Computed values

Formula & Symmetry & System & Theory & Remark & Result & measured \\
\hline
Y2ScInN4 & R-3m & +2% biaxial strain in the (10-10) plane & PET-MAD-S 1.6+D3(BJ) (machine-learned potential) & - & cell volume per atom 13.5 Å^3/atom & - \\
GeBi3SbTe7 & P3m1 & - & DFT-PBE & - & theoretical E_g (direct) 0.378 eV & - \\
V4GaAlB4 & Cmmm & - & DFT-PBEsol & - & cell volume per atom 10.0 Å^3/atom & - \\
K2YTe2F & Cmmm & on the lattice of Ag2YTe2F & DFT-PBEsol & - & average nearest-neighbor distance 2.601 Å; mean bond length between the K site and its 6 nearest neighbours 3.000 Å & - \\
KBTe2 & Cm & at 5 GPa & DFT-PBE & - & cell volume per atom 26.8 Å^3/atom & - \\
Sr3GeS & P3m1 & - & MACE-MPA-0 (machine-learned potential) & - & E_f -0.87 eV atom⁻¹ & - \\
Sn2GeSiO8 & Imm2 & -3.6% biaxial strain in the (001) plane, other dimensions held & SevenNet-l3i5+D3(BJ) (machine-learned potential) & - & elastic strain energy 36.33 meV per atom; average in-plane stress (σ_xx + σ_yy)/2 (tensile > 0) -16.59 GPa & - \\
TaNbO5 & Pmn21 & +3% uniaxial strain along [001] & WC & - & theoretical bandgap 2.11 eV & - \\
lithium aluminum tetrafluoride & R-3m & - & DFT (LDA) & - & hole conductivity effective mass (directional harmonic mean) 2.388 m_e & - \\
SrTiN2 & P4/nmm & at 10 GPa & DFT-PBEsol & doubtful & ⟨ε_∞⟩ 10.93; directionally averaged long-wavelength refractive index 3.306 & - \\
O3-lithium cobaltate & - & - & GW (G₀W₀@PBE) & - & theoretical bandgap 1.94 eV & - \\
TiSi & Cmmm & - & DFT-PBE & - & DOS within ~0.2 eV of E_F 0.598 states/eV per atom & - \\
orthorhombic strontium tin oxide & Pnma & - & PBE+D3 & - & cell volume per atom 13.8 Å^3/atom & volume 13.07 Å³/atom (diffraction) \\
WVO4 & Pmn21 & +3% biaxial strain in the (010) plane & DFT-PBE & - & magnetic moment 0.31 μB/atom & - \\
ZrSiC2 & P3m1 & - & DFT-PBE & - & theoretical E_g (direct) 0.793 eV & - \\
Cu2InAlO4 & C2/m & +1.5% shear strain between [001] and [010] & DFT-PBEsol & - & average nearest-neighbor distance 1.885 Å; shortest bond length from Cu to its first coordination sphere 1.837 Å; maximum first-shell Cu–neighbour separation r_max 1.844 Å & - \\
EuSrVO4 & I4mm & +2% uniaxial strain along [100] & LAK & - & theoretical bandgap 0.00 eV & - \\
In2GaAlN4 & P21 & +3% shear strain between [100] and [010] & DFT-HSE06 & - & theoretical bandgap 1.91 eV & - \\
Co6NiAg6Si2 & Fd-3m & - & DFT-PBE & - & E_f 0.36 eV atom⁻¹ & - \\
tetragonal CuMnAs & - & -3% biaxial strain in the (001) plane & DFT-PBE & - & DOS within ~0.2 eV of E_F 0.328 states/eV per atom; largest atomic spin magnetic moment 3.194 Bohr magnetons; elastic strain energy 11.75 meV per atom; average in-plane stress (σ_xx + σ_yy)/2 (tensile > 0) -4.458 GPa & CuMnAs (tetragonal Cu2Sb type, P4/nmm): ordered moment 3.6 μB (film, for Mn, 300 K, neutron diffraction) \\
ZrGeSi2O8 & I-4 & +1.5% biaxial strain in the (001) plane & DFT-PBEsol & - & unit cell dimension a 4.650 Å; unit-cell parameter c 10.56 Å; density ρ 5.064 g cm⁻³; average nearest-neighbor distance 1.734 Å; shortest bond length from Ge to its first coordination sphere 1.959 Å; maximum first-shell Ge–neighbour separation r_max 1.959 Å & - \\
WC-type hafnium(III) nitride & - & - & DFT-r2SCAN & - & DOS within ~0.2 eV of E_F 0.790 states/eV per atom; average Fermi velocity 3.328 10⁵ m/s & - \\
Fe2PtNi5 & P4/mmm & - & EAM (force field) & - & elastic stiffness constant C44 107.7 GPa & - \\
Cu2Ga3Al3 & P-4m2 & - & PET-MAD-S 1.6 (machine-learned potential) & - & VRH shear modulus G 20.17 GPa; aggregate Young's modulus Y (VRH) 56.24 GPa; elastic stiffness constant C11 146.5 GPa; elastic stiffness constant C12 60.44 GPa; elastic stiffness constant C13 59.42 GPa; elastic stiffness constant C33 146.2 GPa & - \\
Fe2CoPdB2 & Pma2 & - & DFT-PBEsol & - & density ρ 8.795 g cm⁻³; average nearest-neighbor distance 2.146 Å; unit cell dimension a 4.359 Å; b-axis length 5.096 Å; unit-cell parameter c 5.077 Å; mean bond length between the Pd site and its 15 nearest neighbours 2.564 Å & - \\
rutile-type beryllium difluoride & P42/mnm & - & PET-MAD-S 1.6 (machine-learned potential) & - & E_f -3.27 eV atom⁻¹ & BeF2 (quartz type, P3121): formation enthalpy -1026.8 kJ/mol (298 K) \\
yttrium orthotantalate & P-4m2 & - & DFT-r2SCAN & without LO-TO splitting & highest Γ-point phonon frequency 675 cm-1 & YTaO4 (M fergusonite (monoclinic)): highest zone-centre phonon 825 cm⁻¹ (Raman-active modes only, Raman spectroscopy) \\
TiNbCN & R3m & - & DFT-r2SCAN & - & cell volume per atom 10.4 Å^3/atom & - \\
In4Se3S & P3m1 & +2.4% biaxial strain in the (0001) plane & PET-OMat-S+D3(BJ) (machine-learned potential) & - & elastic strain energy 7.631 meV per atom; average in-plane stress (σ_xx + σ_yy)/2 (tensile > 0) 1.743 GPa & - \\
In2PAs & R3m & -2.4% biaxial strain in the (11-20) plane & MACE-MPA-0 (machine-learned potential) & - & cell volume per atom 27.3 Å^3/atom & - \\
CuIn2AsS2 & I-4m2 & - & PET-MAD-S 1.6 (machine-learned potential) & without LO-TO splitting & highest Γ-point phonon frequency 303 cm-1 & - \\
chromium orthoborate & R-3c & - & DFT (LDA) & - & largest atomic spin magnetic moment 2.683 Bohr magnetons & - \\